Crystal  Symmetry  Case  Functional  Average volume per atom [Å³/atom]  measured
KBaPt4  F-43m  -  DFT (PBE)  20.8  -
LaAgSi  I41md, No. 109  -  DFT (PBEsol)  23.0  -
SmThAl6  P-6m2  -  r2SCAN meta-GGA  20.9  -
ThPt6B2  R-3m, No. 166  -  r2SCAN meta-GGA  15.6  -
BaAu2  P6/mmm, No. 191  -  r2SCAN meta-GGA  28.4  volume 27.44 Å³/atom (diffraction)
α-GeSe  Pnma, No. 62  -  r2SCAN+rVV10  23.6  volume 22.57 Å³/atom (diffraction)
LaNdThAl6  P-6m2, No. 187  -  r2SCAN meta-GGA  24.3  -
LiBa2I5  I4/mcm, No. 140  -  r2SCAN+rVV10  46.0  -
Th2As2N  Cmcm, No. 63  -  r2SCAN meta-GGA  23.0  -
Cs2Sn2O3  Pmn21, No. 31  -  r2SCAN+rVV10  26.5  Cs2Sn2O3 (Pnma): volume 26.63 Å³/atom (diffraction)
TiNbPd8  P-4m2, No. 115  spin polarization neglected  r2SCAN meta-GGA  15.0  -
ThPt2Al3  P6/mmm, No. 191  -  r2SCAN meta-GGA  18.2  -
KSrFe4As4  P4/mmm, No. 123  -  r2SCAN meta-GGA  20.8  -
La2Co2Ga  C2/c, No. 15  -  r2SCAN meta-GGA  20.4  -
Ni7Cd2B7  Imma  -  r2SCAN meta-GGA  9.6  -
MgRhCu4  Cmmm, No. 65  -  DFT (PBE)  13.1  -
RaAuBi  P-6m2, No. 187  -  r2SCAN meta-GGA  35.2  -
SnTe3O8  Ia-3, No. 206  -  r2SCAN meta-GGA  14.8  volume 14.42 Å³/atom (diffraction)
1T-HfS2  -  -  r2SCAN+D4  22.8  -
ThSnCl6  P-6  -  r2SCAN+rVV10  25.7  -
AcPt3Ge2  P6/mmm, No. 191  -  DFT (PBE)  19.7  -
TiSb2  I4/mcm, No. 140  -  DFT (PBE)  21.9  volume 21.42 Å³/atom (293 K, diffraction)
CaLaPtGe  Amm2, No. 38  -  r2SCAN meta-GGA  25.2  -
Cd2GeO4  Cmcm  -  r2SCAN+rVV10  13.2  Cd2GeO4 (Pnma): volume 13.54 Å³/atom (diffraction)